DFT results

HSE06 run on Cd3Mg3Se8Zn2 (space group P-4), Cd-site Hg (site 2 of 2), 1 out of 6 finished: calculated maximum bandgap in the neighbourhood of the Fermi energy = 2.255 eV, calculated HOMO-LUMO gap = 2.255 eV
AM05 run on Cd5Pb3S6Te2 (space group Cm), S-site As (site 2 of 6), 1 out of 12 finished: calculated maximum bandgap in the neighbourhood of the Fermi energy = 0.748 eV, calculated HOMO-LUMO gap = 0.000 eV
PET-OMAD-S (machine-learned potential) run on Au4InSrZn (space group I-4m2) finished: enthalpy of formation = -0.44 eV atom⁻¹
r2SCAN+rVV10 run on scheelite-type BaMoO4 (space group I41/a), Sr substituting for Ba, 12.5% Sr finished: calculated maximum bandgap in the neighbourhood of the Fermi energy = 4.576 eV, calculated HOMO-LUMO gap = 4.576 eV; vs experimental value: undoped BaMoO4 (I41/a): band gap = 4.43 eV (Urbach fit of absorption edge)
PET-MAD-S 1.6 (machine-learned potential) run on InPt2Sc (space group Fm-3m), (1 1 0) slab, 11.5 Å thick film finished: surface energy σ = 1.05 J m⁻²
r²SCAN run on Ga2In2La3 (space group C2/m) finished: electronic DOS in a window of about ±0.2 eV centered on the Fermi energy = 0.723 states/eV per atom
PBEsol run on C2N5Nb2W5 (space group P-6m2), N-site P (site 3 of 3), P doping level: 20% finished: electronic DOS in a window of about ±0.4 eV centered on the Fermi energy = 0.321 states/eV per atom
mBJ run on rhombohedral perovskite KNbO3 (remark: doubtful) finished: direction-averaged hole mass mh (harmonic mean) = 2.071 m₀
r²SCAN run on CrRu3 (space group Pmmn), (0 0 1) slab, 13.8 Å thick film finished: electronic DOS in a window of about ±0.2 eV centered on the Fermi energy = 0.909 states/eV per atom
HSE06 run on AgScZn2 (space group Fm-3m), neutral vacant Ag site, 32-atom cell, chemical potentials of the pure elements (remark: doubtful: it includes the strain energy of another functional's geometry) finished: formation energy = 2.04 eV
LDA run on CdCu2S4Si (space group Pmn21), S-site C (site 2 of 3), 1 out of 16 finished: calculated maximum bandgap in the neighbourhood of the Fermi energy = 1.076 eV, calculated HOMO-LUMO gap = 0.000 eV; vs experimental value: undoped CdCu2S4Si (orthorhombic, Pmn21): band gap = 2.45 eV
r²SCAN run on MgScZr (space group P4/nmm), neutral Zr-on-Sc antisite, 24-atom cell, chemical potentials of the pure elements finished: formation energy = 0.10 eV
HSE06 run on Ir6MoV (space group P-6m2), neutral Mo-on-Ir antisite (site 2 of 2), 24-atom cell, chemical potentials of the pure elements (remark: doubtful: it includes the strain energy of another functional's geometry) finished: formation energy = 0.45 eV
rMS-RPBEl run on P2Pa (space group P4/nmm), neutral vacant Pa site, supercell of 24 atoms, under phosphorus-rich conditions (remark: doubtful: it includes the strain energy of another functional's geometry) finished: formation energy = 2.37 eV
SevenNet-0 (machine-learned potential) run on ferroelectric orthorhombic HfO2, O-site H (4-fold site), 1 out of 16 finished: substitution energy E_sub = 5.42 eV
HSE06 run on TiVZn4 (space group P4/mmm), (1 0 1) slab, 10.6 Å thick film finished: calculated band gap = 0.00 eV
HSE06 run on Ir4Ta3W (space group Pmmm), Ir-site Ag (next to 4 Ir and 8 Ta), 1 out of 16 finished: substitution energy E_sub = 2.28 eV
r2SCAN+rVV10 run on MgO2 (space group Pa-3), Ti substituting for Mg, 1 in 16 finished: substitution energy E_sub = 0.48 eV
WC run on CoSbZn (space group F-43m), Sb-site Pb, 1 out of 8 finished: electronic DOS in a window of about ±0.4 eV centered on the Fermi energy = 0.753 states/eV per atom
r²SCAN run on Ag2HgGeS3Te (space group Cm), (010) surface, 12.0 Å film finished: ionisation energy = 5.90 eV
PBEsol run on AgIn4 (space group I4/m), (110) surface, 9.8 Å film (remark: doubtful: the cells may differ in a second way, such as a distortion that only some of them made, so their differences needn't come from the stated change) finished: electron work function = 3.91 eV
PBEsol run on Ca3Ag3PSb2 (space group P-62m) finished: single-crystal elastic constant C44 = 39.04 GPa, ν_VRH = 0.255, polycrystalline longitudinal sound velocity = 4.352 km s⁻¹, polycrystalline transverse sound velocity = 2.497 km s⁻¹, Debye temperature (elastic) = 292.9 K
r²SCAN run on Sn5Ge7 (space group P-4m2), P substituting for Ge (site 4 of 4), 1 in 14 finished: electronic DOS in a window of about ±0.4 eV centered on the Fermi energy = 0.185 states/eV per atom
SOGGA run on YFe2GeP (space group I4mm), (100) surface, 5.8 Å film (remark: doubtful) finished: calculated band gap = 0.00 eV